Calculated properties

* NbCo2Cu (Fm-3m), -0.75% biaxial strain in the (001) plane: PET-OMAD-S (machine-learned potential) volume 12.1 Å³/atom
* Zr₂VMo (Fm3̄m, #225): r2SCAN meta-GGA (remark: not the ground state) density 7.218 g/cm³, mean distance to the nearest neighbour 2.909 Å, lattice constant a 6.717 Å, mean distance from the Zr site to its 8 nearest neighbours 2.909 Å
* HgNi (Pm3̄m, #221), biaxial ε∥ = -1.5%, (001) plane: vdW-DF2 (remark: without LO-TO splitting) highest zone-center phonon 133 cm-1
* LaPdCuZn (R3m), -3.6% biaxial strain in the (11-20) plane: HSE06 hybrid DFT calculated band gap 0.00 eV
* Mg₂CdHgS₂Se₂ (Pmm2, #25), biaxial ε∥ = +1.5%, (010) plane: DFT (PBEsol) (remark: doubtful) static dielectric constant 10.7
* strontium acetylide-I, biaxial ε∥ = -1.5%, (001) plane: r2SCAN meta-GGA volume 18.6 Å³/atom [expt.: unstrained SrC2 (I4/mmm): volume 19.09 Å³/atom (diffraction)]
* cubic dilithium sulfide: DFT-LDA (remark: without LO-TO splitting) highest zone-center phonon 400 cm-1 [expt.: highest zone-centre phonon 373 cm⁻¹ (powder, Raman spectroscopy)]
* CsLiCdS₂ (P3m1, #156): DFT (PBEsol) calculated band gap 1.60 eV
* ordered Sn₀.₄Si₀.₆ (Imm2, #44), under 1.5 GPa: DFT (PBEsol) lowest optical phonon at the zone centre (negative if imaginary) 34.40 cm⁻¹
* In₂Al₃P₄As (R3m, #160), using the In₂Ga₃P₄As cell parameters: HSE06 hybrid DFT calculated band gap 1.33 eV
* K₂Na₂SeTe (P4mm, #99): r2SCAN meta-GGA (remark: doubtful) hole mass (harmonic mean over directions) 0.872 m_e
* ZrTa₂AlC₂ (P6₃mc, #186): r2SCAN meta-GGA resistivity at 300 K 29.8 μΩ cm